crystal, symmetry, case, observed, method, remark, result
SrNi, "P63/mmc, no. 194", -, -, r²SCAN, -, calculated band gap 0.00 eV
Ti2MoC2Si, P63mc, -, -, HSE, -, average DOS within approximately ±0.4 eV of the Fermi level 0.265 states/eV per atom
MoWTi2Si2Ge6, "C2, no. 5", -, -, r²SCAN, -, calculated band gap 0.00 eV
33R-carborundum, "R3m, no. 160", +0.5% biaxial strain in the (11-20) plane, "unstrained SiC (3C, F-43m): smallest direct gap = 6.0 eV (298 K)", v2-sregTM, -, calculated direct band gap 3.156 eV
Rh8CuAu, "P4/m, no. 83", -, -, r²SCAN, -, average DOS within approximately ±0.4 eV of the Fermi level 1.316 states/eV per atom; maximum phonon frequency at Γ (simulation cell) 233.3 1/cm; mixing enthalpy with respect to I4/m Rh4Cu and I4/m Rh4Au 0.118 meV/atom
K2Te5, C2/m, -, -, GGA-PBEsol, -, volume 35.9 A^3/atom
SO3, P21/c, "+3% biaxial strain in the (010) plane, other dimensions held", -, HSE06+D3(BJ), without LO-TO splitting, maximum zone-center phonon frequency (no LO-TO splitting) 1560 1/cm
Tl2ZnGeS4, I-42m, on the lattice of Tl2CdGeS4, -, GGA-PBEsol, doubtful, average high-frequency dielectric constant 8.069; orientationally averaged refractive index in the long-wavelength limit 2.841
V2Co3Ni, "Cmmm, no. 65", at 10 GPa, -, r²SCAN, -, volume 10.5 A^3/atom
FrInTe2, "P63/mmc, no. 194", -, -, HSE, -, ρ_calc 6.399 g/cm^3; mean nearest-neighbour distance 3.235 angstrom; lattice parameter a 4.445 angstrom; cell parameter along the c axis 17.99 angstrom; average nearest-neighbor distance at the 6-coordinate In site 3.022 angstrom
HfZrPd2Cu2Al2, "P-4m2, no. 115", -, -, r²SCAN, -, basal-plane resistivity due to electron-phonon scattering at room temperature 37.21 μΩ·cm; e-ph resistivity at room temperature (I ∥ c) 37.73 μΩ·cm; dimensionless electron–phonon coupling λel-ph 0.494; electron mean free path at room temperature 4.956 nm
GaNbO4, C2/m, +1.5% biaxial strain in the (010) plane, unstrained GaNbO4 (C2): volume = 12.59 Å³/atom (diffraction), r²SCAN, -, volume 12.7 A^3/atom
Rb2PbZnF6, "Fm-3m, no. 225", -, -, BEEF-vdW, -, formation enthalpy -2.66 eV per atom
Co5Ir, C2/m, -, -, MACE-MPA-0 (machine-learned potential), without LO-TO splitting, maximum zone-center phonon frequency (no LO-TO splitting) 238 1/cm
Pt4Ni3PdSi4, "I-42m, no. 121", -, -, mBEEF, doubtful: it includes the strain energy of another functional's geometry, formation enthalpy -0.64 eV per atom
La4Se3S3, "Pmc21, no. 26", -, -, TM, -, calculated direct band gap 0.896 eV